Computed values

Ba2Cu3O7Y in #47 by vdW-DF2 -> spin moment of Cu 0.00 μB
CuS4V2 in #227 by PBE+D3 -> spin moment of Cu 0.00 μB, spin moment of V 1.04 μB
copper metaborate B2CuO4 by PBE+D3 -> spin moment of Cu 0.64 μB
triclinic CuO4W by revPBE+D3 -> spin moment of Cu 0.57 μB [experiment: ordered moment 0.67 μB (for Cu)]
BaTm2CuO5 in Pnma by PBE+D3 (remark: 4f moments left out) -> spin moment of Cu 0.54 μB
CdCuO6Se2 in #14 by r2SCAN meta-GGA -> spin moment of Cu 0.67 μB
CuHg(SeO3)2 in P21/c by DFT (PBEsol) -> spin moment of Cu 0.58 μB
CuSiO3·H2O dioptase by r2SCAN+rVV10 -> spin moment of Cu 0.70 μB
Ba2Cu3O4Cl2 in I4/mmm by r2SCAN+D4 -> spin moment of Cu 0.63 μB [experiment: ordered moment 0.61 μB (for Cu, 5 K, neutron powder diffraction)]
perovskite CuF3K in #140 by BLYP -> spin moment of Cu 0.60 μB [experiment: ordered moment 0.54 μB (tetragonal polytype, I4/mcm, for Cu)]
Cl2CuO2Sr2 in #139 by BLYP -> spin moment of Cu 0.00 μB [experiment: ordered moment 0.34 μB (for Cu, neutron scattering)]
trippkeite As2CuO4 by rVV10 -> spin moment of Cu 0.62 μB
haydeeite (Cl2Cu3H6MgO6) by HSE06+D3 -> spin moment of Cu 0.76 μB
Ba2CuO6Te in #12 by r2SCAN+U -> spin moment of Cu 0.69 μB
Br2CuO2Sr2 in #139 by r2SCAN meta-GGA -> spin moment of Cu 0.50 μB
Ca2CuO3 in #71 by r2SCAN+U -> spin moment of Cu 0.55 μB [experiment: ordered moment 0.1 μB (for Cu, approximate value)]
blue vitriol (CuSO4·5H2O) by r2SCANh -> spin moment of Cu 0.80 μB
CaCuO7P2 in #14 by r2SCAN+D3 -> spin moment of Cu 0.72 μB
BaCuO5Sm2 in #62 by DFT (PBE) (remark: 4f moments left out) -> spin moment of Cu 0.54 μB
Cl4Cs2Cu in #62 by vdW-DF-cx -> spin moment of Cu 0.49 μB
Cl4CuRb2 in #64 by vdW-DF-cx -> spin moment of Cu 0.43 μB
dolerophanite (Cu2O5S) by SCAN -> spin moment of Cu 0.69 μB [experiment: ordered moment 0.86 μB (monoclinic dolerophanite, for Cu, 1.5 K, neutron powder diffraction)]
chalcocyanite (CuO4S) by SCAN -> spin moment of Cu 0.73 μB [experiment: ordered moment 0.83 μB (for Cu, 4.2 K)]
YBCO-124 (Ba2YCu4O8) by rVV10 -> spin moment of Cu 0.00 μB